Computed values

We ran MACE-MPA-0 (machine-learned potential) on SrTiF6 in R-3m and found that its C11 is 56.24 GPa, its C12 is 71.49 GPa, its C13 is 32.93 GPa, its C33 is 85.15 GPa and its C44 is 12.81 GPa.
When Zr2SnSSe5 in Cm is calculated with BEEF-vdW, the ΔH_f is -0.99 eV per atom.
We ran RPA@PBEsol on Mo2CrNiN in P4/mmm (remark: doubtful: it includes the strain energy of another functional's geometry) and found that its ΔH_f is -0.05 eV per atom.
When Mo3Pt2 in P63/mmc is calculated with LDA (remark: doubtful: it includes the strain energy of another functional's geometry), the ΔH_f is 0.58 eV per atom.
When Ge5Si8C in R3m ((0001) plane strained biaxially by -2%) is calculated with r²SCAN, the V/N is 19.0 Å³/atom.
We ran PET-MAD-S 1.6 (machine-learned potential) on VNbWRu3 in P4mm and found that its bulk modulus B is 218 GPa.
We ran r²SCAN on PbGe3 in P-4m2 and found that its mean density of states in a window of roughly ±0.2 eV centred on E_F is 0.079 states/eV per atom.
We ran GGA-PBEsol on K2PbTa2O7 in I4/mmm and found that its V/N is 14.4 Å³/atom.
When C23H25NO4 in P-1 is calculated with r2SCAN+D3(BJ) (remark: doubtful: the cell isn't fully relaxed), the V/N is 9.2 Å³/atom. Experiment gives it a volume of 9.66 Å³/atom (173 K, diffraction).
We ran PBEsol+DMFT on CrV3C2N2 in P-6m2 and found that its maximum dynamically screened moment of a d shell in the paramagnetic state is 0.341 Bohr magnetons, its instantaneous d-shell moment (maximum over sites) is 1.929 Bohr magnetons and its quasiparticle mass renormalisation is 1.390.
We ran SevenNet-0 (machine-learned potential) on MgTi3Ir2NiIn2 in Amm2 and found that its bulk modulus B is 127 GPa.
We ran HSE on ordered Cs0.5K0.5ZnSb0.75P0.25 in Cm (+1.6% uniaxial strain parallel to [001]) and found that its calculated electronic band gap is 0.68 eV.